cubic NbNi2In [Fm-3m, cubic] by MN12-SX -> electronic DOS in a window of about ±0.2 eV centered on the Fermi energy 0.338 states/eV per atom, Fermi velocity averaged over the Fermi surface 5.917 10⁵ m/s
burnt lime (CaO), 12 GPa by DFT-r2SCAN -> a 4.660 Å, density 3.680 g/cm3, nearest-neighbor distance averaged over all atoms 2.330 Å, smallest first-neighbour distance of calcium 2.330 Å, distance from Ca to its farthest first-shell neighbor 2.330 Å, volumetric strain -8.174 % [experiment: CaO (Fm-3m) at ambient pressure: a = 4.811 Å; CaO (cubic, Fm-3m) at ambient pressure: density 3.34 g/cm³ (298 K)]
BaMgZnGa2 [I-4m2] by PBEsol+D3(BJ) -> E_f -0.36 eV/atom
CaCd2ZnS4 [R3m] by SCAN+rVV10 (remark: doubtful: the cell isn't fully relaxed) -> hole conductivity effective mass (directional harmonic mean) 0.640 mₑ
rhombohedral Nb2V3Al [R-3m, rhombohedral] by DFT-r2SCAN -> cell volume per atom 15.2 Å³ per atom
wurtz-stannite Ag2CdSiS4 by PBE0-1/3 -> cell volume per atom 22.4 Å³ per atom
tetragonal Ti4P5 [I4/m, tetragonal] by DFT-PBEsol -> compression modulus 110 GPa
ScPd2Ag [P4/mmm] by DFT-HSE06 -> E_f -0.81 eV/atom
zinc-blende aluminium nitride by DFT (LDA) -> static relative permittivity 8.3 [experiment: AlN (F-43m): static permittivity 8.07 (film, from the ellipsometric dielectric function)]
tetragonal ordered Sc0.6In0.4N [I4/mmm, tetragonal] by DFT (LDA) (remark: doubtful: the gap is so narrow that the bands may be inverted) -> average electron effective mass 0.27 mₑ
tetragonal CsRbCd2Bi2 [P4mm, tetragonal] by r2SCAN-L -> electronic DOS in a window of about ±0.2 eV centered on the Fermi energy 0.105 states/eV per atom
MgHfIrAl [F-43m] by B3PW91 -> strong-absorption onset (α = 10 μm⁻¹) 2.700 eV, reflectance (589 nm) 39.13 %, n at 589 nm 4.341, imaginary refractive index (589 nm) 0.000, n at 193 nm 2.030, imaginary refractive index (193 nm) 3.344
tetragonal CaNi4AsP2 [P4/mmm, tetragonal] by DFT-PBEsol -> elastic tensor component C33 234.8 GPa, elastic tensor component C44 75.68 GPa, Voigt-Reuss-Hill Poisson ratio ν_VRH 0.306, longitudinal sound velocity vl (polycrystalline) 6.047 km s⁻¹, S-wave velocity of the polycrystalline material 3.197 km s⁻¹, θD from elastic constants 446.3 K
tetragonal Li3BiS4 [I-42m, tetragonal] by PET-MAD-S 1.6 (machine-learned potential) (remark: without LO-TO splitting) -> highest phonon wavenumber at q = 0 (without LO–TO splitting) 382 cm-1
tetragonal TiGaAl2 [I4/mmm, tetragonal] by SCAN -> cell volume per atom 15.6 Å³ per atom
InAl3P3As [P3m1] by DFT-HSE06 -> lowest zone-center optical phonon frequency (negative if imaginary) 58.90 cm-1
orthorhombic molybdenum diboride (MoB2) [Pmmn, orthorhombic] by DFT-PBEsol -> lowest zone-center optical phonon frequency (negative if imaginary) 232.7 cm-1, total EPC strength λ 0.220, mean free path le of conduction electrons at 300 K 17.00 nm
hexagonal CdAg6Al [P-6m2, hexagonal] by DFT-r2SCAN -> cell volume per atom 17.3 Å³ per atom
orthorhombic Ga3AsP2 [Cmc2_1, orthorhombic] by DFT-r2SCAN -> E_f -0.49 eV/atom
trigonal barium silicide [P-3m1, trigonal], (10-10)-plane biaxial strain: -0.75% by DFT-HSE06 -> lowest zone-center optical phonon frequency (negative if imaginary) 142.8 cm-1
tetragonal Li2InGaO4 [I-4, tetragonal] by DFT-r2SCAN -> lowest zone-center optical phonon frequency (negative if imaginary) 157.2 cm-1
rhombohedral ZrNb3O6 [R-3, rhombohedral] by r2SCAN+D3(BJ)-ATM -> hole conductivity effective mass (directional harmonic mean) 2.686 mₑ
trigonal Li3HF2 [P-3m1, trigonal] by DFT-HSE06 (remark: doubtful: it includes the strain energy of another functional's geometry) -> E_f -2.18 eV/atom
tetragonal LaNi2P2 [I4/mmm, tetragonal], (001)-plane biaxial strain: +2% by DFT-PBEsol -> electronic DOS in a window of about ±0.2 eV centered on the Fermi energy 0.389 states/eV per atom, directionally averaged bare plasma frequency 4.153 eV, Drude ħω_p (ab-plane component) 3.953 eV, Drude plasma energy ħω_p along the c axis 4.526 eV, ρ0λ averaged over transport directions 14.59 10⁻¹⁶ Ω m², in-plane ρλ product 16.15 10⁻¹⁶ Ω m²
AuAlO2 [Pna21] by SevenNet-0 (machine-learned potential) -> shear modulus (VRH average) 29.38 GPa, Hill Young's modulus EH 72.67 GPa, Voigt-Reuss-Hill Poisson ratio ν_VRH 0.237, longitudinal sound velocity vl (polycrystalline) 3.538 km s⁻¹, S-wave velocity of the polycrystalline material 2.078 km s⁻¹, θD from elastic constants 274.4 K
YIn2S3 [P-3m1], on the lattice of YSc2S3 by DFT-HSE06 (remark: without LO-TO splitting) -> highest phonon wavenumber at q = 0 (without LO–TO splitting) 294 cm-1
monoclinic YAlGe [P2_1/m, monoclinic] by r2SCAN+SOC -> cell volume per atom 20.3 Å³ per atom [experiment: YAlGe (Cmcm): volume 20.31 Å³/atom (diffraction)]
monoclinic Ti4AlBi [C2/m, monoclinic] by DFT-r2SCAN -> cell volume per atom 17.9 Å³ per atom
tetragonal Mn2VAl3 [P4/mmm, tetragonal] by DFT-HSE06 (remark: doubtful) -> cell volume per atom 14.8 Å³ per atom
K3NaN4F2 [Cm] by DFT-r2SCAN -> E_f -1.22 eV/atom
rhombohedral Mg4HgSTe4 [R3m, rhombohedral] by DFT-PBEsol -> E_f -0.76 eV/atom
trigonal TaMoS3Te [P3m1, trigonal], under biaxial strain of +2% in the (0001) plane, other dimensions fixed by DFT (LDA) -> electronic DOS in a window of about ±0.2 eV centered on the Fermi energy 0.623 states/eV per atom, maximum local spin moment 0.000 Bohr magnetons